DFT results

compound & space group & case & functional & remark & net magnetization [μB per atom] & expt. \\
\hline
EuSrNb$_4$O$_{12}$ & Amm2, no. 38 & - & PBE+U & - & 0.4 & - \\
Ti$_2$VSnSe$_8$ & P$\bar{3}$m1, no. 164 & - & vdW-DF-cx & - & 0.1 & - \\
NaLaRu$_2$O$_6$ & Fm$\bar{3}$m, no. 225 & - & PBEsol & - & 0.3 & - \\
MnFeCo & I4mm, no. 107 & +3.38% shear strain between [100] and [001] & PBEsol & doubtful & 0.4 & - \\
rutile nickel difluoride & P4$_2$/mnm, no. 136 & - & B3LYP & - & 0.0 & - \\
VWMo2S8 & P3m1 & - & PBE & - & 0.1 & - \\
VReTe4 & P-6m2 & at 0.5 GPa & LDA & - & 0.1 & - \\
MnCo$_3$ & Pm$\bar{3}$m, no. 221 & on the lattice of TiCo3 & PBE & - & 1.7 & unstrained Co0.75Mn0.25 (alloy, Fm-3m): saturation moment per atom 0.5 μB (magnetisation) \\
La$_2$FeGa$_8$ & P4/mmm, no. 123 & - & PBE & - & 0.0 & - \\
Mn$_3$Co$_3$Pt$_2$ & P$\bar{4}$m2, no. 115 & +1% uniaxial strain along [001], other dimensions held & PBE & - & 1.9 & - \\
RbYCr2O6 & P4/mmm & - & r2SCAN & - & 0.4 & - \\
AgTi$_2$MnF$_{10}$ & Fddd, no. 70 & - & r2SCAN & - & 0.3 & - \\
Mg$_2$GeCo$_3$O$_6$ & P3m1, no. 156 & - & PBE & - & 0.8 & - \\
Mn$_3$NiCu$_2$Al$_6$ & P2/m, no. 10 & - & PBE & - & 0.5 & - \\
EuMn$_4$P$_{12}$ & Im$\bar{3}$, no. 204 & - & PBE+U & - & 0.1 & - \\
Ba$_2$RuNbO$_6$ & P4/mmm, no. 123 & - & LDA (VWN) & - & 0.0 & - \\